Computed values

TlGe3TaO9 [P-6c2]
functional: r²SCAN+rVV10
atomic volume: 15.4 Å³/atom
lab value: volume = 15.50 Å³/atom (diffraction)

K2CuCoF6 [P42/mcm]
functional: r²SCAN+U
atomic volume: 13.2 Å³/atom

monoclinic HfO2 [P21/c]
functional: PBEsol
atomic volume: 11.4 Å³/atom
lab value: volume = 11.53 Å³/atom (diffraction)

Na3Al2F9 [R-3m, rhombohedral]
functional: r2SCAN
atomic volume: 11.1 Å³/atom

ScRh2Pb [Fm-3m, cubic]
functional: PBEsol
atomic volume: 16.8 Å³/atom

MnAu4 [P-3m1, trigonal]
functional: r2SCAN
atomic volume: 17.2 Å³/atom

Ba2Pb(OH)6 [R-3, rhombohedral]
functional: r²SCAN+rVV10
atomic volume: 12.1 Å³/atom

GdCo3Be2 [P6/mmm, hexagonal]
functional: r2SCAN
atomic volume: 12.5 Å³/atom

TaTeSe [Cm]
functional: rev-vdW-DF2
atomic volume: 24.5 Å³/atom

KFe4GaO8 [P3, trigonal]
functional: r2SCAN
atomic volume: 12.0 Å³/atom

SrBeSiO4 [P63, hexagonal]
functional: PBE
atomic volume: 12.4 Å³/atom

Tl2AgGaF6 [I4/m, tetragonal]
functional: r2SCAN
atomic volume: 15.9 Å³/atom

CaBN [Cmcm]
functional: r2SCAN
atomic volume: 12.6 Å³/atom

Na5La6O6Br13 [P2, monoclinic], no spin
functional: r2SCAN
atomic volume: 25.0 Å³/atom

Rh2CuIn [Fm-3m]
functional: r2SCAN
atomic volume: 14.6 Å³/atom

Pt5InAs [P4/mmm, tetragonal]
functional: r2SCAN
atomic volume: 16.4 Å³/atom